With r2SCAN, we obtain for MnSmSbO in P4/nmm, #129 a density of 6.99 g/cm^3 and an energy above the lowest-energy combination of other phases of -63 meV atom⁻¹.

With r2SCAN, we obtain for Ga₂Zr₂Sc in P4/mbm, #127 a density of 6.08 g/cm^3, an energy above the lowest-energy combination of other phases of 9 meV atom⁻¹, a cohesive energy per atom of 4.84 eV atom⁻¹ and a density of states at the Fermi energy of 0.80 per eV per atom.

Calculations on In5As3Se3 in Pmm2 with a photodiode's simulation (drift-diffusion, with HSE06's gap and AMSET on r²SCAN's bands) yield a photodiode f_3dB of 15.72 GHz, a η × f_3dB of 15.72 GHz, a saturation photocurrent density of 1116.5 A/cm² and a QE at 670 nm of 100 %.

With HSE06 with spin-orbit coupling where it matters, at 300 K, we obtain for TiPb₃O₅ in P2₁, #4 (carriers: electrons) an electron density-of-states effective mass (HSE06) of 2.67 mₑ.

Calculations on ordered Hf₀.₅Zr₁.₅N in P-3m1, #164 with r2SCAN yield a density of 8.24 g/cm^3, an energy above the lowest-energy combination of other phases of 30 meV atom⁻¹, a cohesive energy per atom of 6.86 eV atom⁻¹ and a density of states at the Fermi energy of 0.68 per eV per atom.

Calculations on InPtSr in Pnma, #62 with r2SCAN yield a formation energy of -0.88 eV atom⁻¹.

In the lab, CoTi2O5 (Cmcm) shows a thermal conductivity of 3.045 W/(m K) (polycrystal, 295 K, transient plane source). With Boltzmann equation in the hybrid HSE06, we obtain for pseudobrookite cobalt dititanate (remark: without scattering by spins) a ratio of largest to smallest principal lattice thermal conductivity at room temperature from the phonon Boltzmann equation at the HSE06 level of 1.16, a smallest principal value of the HSE06 BTE lattice thermal conductivity tensor at room temperature of 7.68 W/m-K and a directionally averaged HSE06 κ_L at room temperature of 8.15 W/m-K.

With r²SCAN+rVV10, we obtain for the (100) surface of MnGa2Se4 in I-4 an ionization energy of 5.94 eV.

With Boltzmann equation in the hybrid HSE06, we obtain for ordered Cd₀.₂₅Zn₀.₇₅O in P3m1, #156 a proportion of lattice thermal conductivity due to interband phonon tunnelling at room temperature (Boltzmann transport, HSE06) of 0.80 %, a ratio of largest to smallest principal lattice thermal conductivity at room temperature from the phonon Boltzmann equation at the HSE06 level of 1.79, a smallest principal value of the HSE06 BTE lattice thermal conductivity tensor at room temperature of 10.92 W/m-K, a mode-averaged relative phonon linewidth ⟨Γ/ω⟩ (HSE06 + BTE, 300 K) of 1.24 % and a directionally averaged HSE06 κ_L at room temperature of 16.6 W/m-K.

With r2SCAN, we obtain for Y4Ge3 in I-43d a volume per atom of 24.7 Å^3/atom.

Calculations on VAl in P4/mmm with r2SCAN yield a volume per atom of 14.8 Å^3/atom.

Calculations on Bi₂Ca₃O₇ in Cmc2₁, #36 with r2SCAN yield a magnetization M of 0.00 μ_B/atom.